Simulation summary

GW (G₀W₀@PBE) gives strontium sulfide (SrS) in #225 (using the BaS cell parameters) a calculated minimum direct band gap of 4.239 eV. As measured, unstrained SrS (NaCl type, Fm-3m) has a smallest direct gap of 4.83 eV (single crystal, 2 K, direct gap at X point). PBE0@PBE predicts that wurtzite zinc selenide in #186 has a calculated minimum direct band gap of 3.149 eV. Measurements on it find a band gap of 2.8 eV (wurtzite, 300 K, direct). DFT-PBE gives rock salt sodium chloride in #225 (pressure: 2 GPa) a calculated minimum direct band gap of 5.288 eV. In experiments on NaCl (Fm-3m) at ambient pressure, the band gap is 9.0 eV. DFT-HSE06 predicts that MgZnO₂ in #123 (under biaxial strain of +2.4% in the (110) plane) has a calculated minimum direct band gap of 4.340 eV. Experiment gives MgZnO2 (alloy, P63mc) a band gap of 4.5 eV (film). GW (G₀W₀@PBE) gives c-boron phosphide (uniaxial strain ε = -1% along [111]) a calculated minimum direct band gap of 4.209 eV. In the lab, BP (F-43m) shows a smallest direct gap of 4.25 eV (film, photo- and electroreflectance). HSE06@PBE gives InGa₂AlP₄ in #115 a calculated minimum direct band gap of 2.147 eV. GLLB-SC gives MgGeN2 in R-3m (+3% biaxial strain in the (0001) plane) a calculated minimum direct band gap of 3.500 eV. As measured, MgGeN2 (Pna21) has a band gap of 4.28 eV (film, optical transmittance). WC predicts that hexagonal LaCl3 in P63/m (-3% biaxial strain in the (0001) plane) has a calculated minimum direct band gap of 4.048 eV. Measurements on unstrained LaCl3 (P63/m) find an optical gap of 6.53 eV (10 K, luminescence excitation spectrum). DFT-PBEsol predicts that AlB₂N₂P in #119 (uniaxial [100] strain of -3.6%, laterally clamped) has a calculated minimum direct band gap of 0.628 eV. DFT-PBEsol gives ilmenite-type magnesium metastannate in #148 a calculated minimum direct band gap of 2.911 eV. GLLB-SC predicts that carbon (C) in #227 (uniaxial strain ε = +0.8% along [001]) has a calculated minimum direct band gap of 6.893 eV. Measurements on unstrained C (diamond, Fd-3m) find a smallest direct gap of 7.5 eV (approximate). vdW-DF-C09 predicts that zinc blende indium phosphide in #216 (under biaxial strain of -1.5% in the (001) plane) has a calculated minimum direct band gap of 0.535 eV. Measurements on unstrained InP (sphalerite, F-43m) find a band gap of 1.35 eV (at Γ). GW (G₀W₀@PBE) predicts that zinc blende gallium arsenide in #216 (uniaxial strain ε = +1.2% along [110]) has a calculated minimum direct band gap of 1.106 eV. When unstrained GaAs (F-43m) is measured, the band gap is 1.4 eV (300 K). GW (G₀W₀@PBE) gives cubic cadmium selenide in #216 (under biaxial strain of +2.4% in the (111) plane) a calculated minimum direct band gap of 1.044 eV. Measurements on unstrained CdSe (sphalerite, F-43m) find a band gap of 1.7 eV (300 K, direct). HSE06@PBE gives antifluorite rubidium selenide (under biaxial strain of -2.25% in the (001) plane) a calculated minimum direct band gap of 3.027 eV. GW (G₀W₀@PBE) predicts that SnSi₃ in #115 has a calculated minimum direct band gap of 0.942 eV. GW (G₀W₀@PBE) gives CuAu-ordered GaAlN₂ in #115 (under biaxial strain of +0.8% in the (001) plane) a calculated minimum direct band gap of 4.268 eV. LDA+SOC predicts that InBPSb in #160 (under biaxial strain of +3% in the (0001) plane) has a calculated minimum direct band gap of 0.254 eV. PBE0@PBE predicts that potassium fluoride (KF) in #225 has a calculated minimum direct band gap of 9.202 eV. Experimentally, KF (Fm-3m) has a band gap of 10.9 eV. DFT (LDA) predicts that anti-CdCl2-type Cs2O in R-3m (at 4.5 GPa) has a calculated minimum direct band gap of 2.532 eV. Experiment gives Cs2O (R-3m) at ambient pressure a smallest direct gap of 2.2 eV (powder, 4.2 K, optical absorption). DFT-r2SCAN gives ScInN₂ in #166 ([0001]–[1-100] shear strain: +5.4%) a calculated minimum direct band gap of 2.888 eV. GW (G₀W₀@PBE) gives H₂CdO₂ in #164 (under biaxial strain of -2.4% in the (0001) plane) a calculated minimum direct band gap of 3.907 eV. B3LYP gives stannite Cu2ZnGeSe4 in I-42m a calculated minimum direct band gap of 0.939 eV. In experiments on Cu2ZnGeSe4 (I-4), the band gap is 1.38 eV (powder, diffuse reflectance). DFT-PBEsol predicts that LiYSe₂ in #166 has a calculated minimum direct band gap of 2.564 eV.